crystal, space group, case, method, remark, result, observed
RbIO3, R3m, -, DFT (r2SCAN), -, computed band gap 3.23 eV, band gap = 4.0 eV (powder)
Pd₂TlSe₃, P3̄m1, -, r2SCAN+rVV10, -, formation energy -0.45 eV per atom, -
Pd₃Na₂O₄, Immm, -, hybrid DFT (HSE06), -, computed band gap 1.97 eV, -
γ-LiBO₂, -, -, PBE0, -, computed least direct gap 10.05 eV; density 2.91 g/cm³; energy above competing phases -21 meV/atom, "LiBO2 (P21/c): optical gap = 7.56 eV (vacuum-UV transmission cutoff), density = 2.18 g/cm³"
Nb₃Ba₂RbO₁₀, P4/mmm, -, DFT (r2SCAN), -, net magnetic moment 0.00 μB per atom, -
PTeO4F, P4/n, -, DD-r2SCANH with spin-orbit coupling, -, computed band gap 7.56 eV, -
ReMn₂NiO₆, R3, -, r2SCAN+U, -, formation energy -1.76 eV per atom, -
Mo₅Cs₃S₁₀F₃, P1̄, -, r2SCAN+rVV10, -, formation energy -1.50 eV per atom, -
HfCo2Ge2, I4/mmm, -, DFT-PBE, -, volume 14.6 Å³ per atom, -
eldfellite-type NaVS₂O₈, -, -, r2SCAN+U, the magnetic order is undecided, largest atomic moment 1.57 μB; magnetisation 0.00 T; lead of parallel spins over the best other order 0.0 meV per magnetic atom, -
Hf3GeN, Cmcm, -, DFT (r2SCAN), -, net magnetic moment 0.00 μB per atom, -
VTa₅S₄, Aem2, spin-paired calculation, r2SCAN+rVV10, -, volume 17.5 Å³ per atom, -
U₃N₂Te₂, I4/mmm, -, DFT-PBE, -, formation energy -1.05 eV per atom, -
Fe₂Li₇O₂Cl₉, Immm, -, DFT (r2SCAN), -, volume 16.8 Å³ per atom, -
Ca5As3H, P63/mcm, -, r2SCAN+rVV10, -, computed least direct gap 0.92 eV, -
NaBO₂, R3̄c, -, r2SCAN+rVV10, -, volume 10.5 Å³ per atom, volume = 11.08 Å³/atom (diffraction)
ScSiB, Imma, -, DFT (r2SCAN), -, bulk modulus 150 GPa, -
Cu₂CsI₃, Cmcm, -, DFT-PBE, -, density 4.74 g/cm³; energy above competing phases 5 meV/atom; cohesive energy 2.58 eV/atom, density = 5.01 g/cm³ (single crystal)
NiSr₂O₃Cl, P4/nmm, -, r2SCAN+rVV10, the magnetic order is undecided, largest atomic moment 0.90 μB; magnetisation 0.11 T; size of the spin polarisation at Fermi level 100 %; lead of parallel spins over the best other order 0.0 meV per magnetic atom, -
ordered Cs₀.₇₅Na₀.₂₅Sn, Cmcm, -, DFT-PBE, -, computed band gap 0.78 eV, -
BiTeCl, Amm2, -, r2SCAN+D4, -, density 5.34 g/cm³; energy above competing phases 235 meV/atom, -
inverse spinel CuFe2O4, Imma, -, DFT (r2SCAN), -, formation energy -1.40 eV per atom, "CuFe2O4 (phase not stated): formation enthalpy = -230.69 kcal/mol, or -1.4291 eV/atom (single crystal, 298 K)"
Ho2O3, R-3c, -, DFT (r2SCAN), 4f moments left out, net magnetic moment 0.00 μB per atom, -
PbI₂, R3̄, -, r2SCAN+rVV10, -, net magnetic moment 0.00 μB per atom, -
Pb₂BaF₆, P3, -, DD-r2SCANH with spin-orbit coupling, -, excess of the least direct gap over the band gap by DD-r2SCANH 0.21 eV, -
Ir₂SbAsTe₂, P2₁, -, hybrid DFT (HSE06), -, computed band gap 1.25 eV, -
FeS₂O₇, C2, -, r2SCAN+U, -, formation energy -1.50 eV per atom, -
VNa₃O₄, I4̄2m, -, r2SCAN+D3, -, net magnetic moment 0.00 μB per atom, -
PtLi₂Sb, P4/nmm, -, DFT (r2SCAN), -, formation energy -0.58 eV per atom, -
ZnSr₂N₂, I4/mmm, -, hybrid DFT (HSE06), -, net magnetic moment 0.00 μB per atom, -
Mn₂TbSmO₆, P2₁/m, -, hybrid DFT (HSE06), 4f levels left out, narrowing of the HSE06 gap on aligning the spins 0.83 eV; HSE06 gap with parallel spins 1.75 eV, -
Hf₂CS MAX phase, -, -, DFT-PBE, -, shear modulus 123.1 GPa; Young's modulus 299 GPa, -